DFT results

crystal, space group, system, method, remark, highest-frequency Γ mode without LO–TO splitting [cm-1], observed
zinc-blende CdTe, -, -2% biaxial strain parallel to (001), Stillinger-Weber (force field), without LO-TO splitting, 208, unstrained CdTe (F-43m): highest zone-centre phonon = 141 cm⁻¹ (Raman scattering)
SrCaRu2O6, Imm2, -, SevenNet-l3i5 (machine-learned potential), without LO-TO splitting, 560, -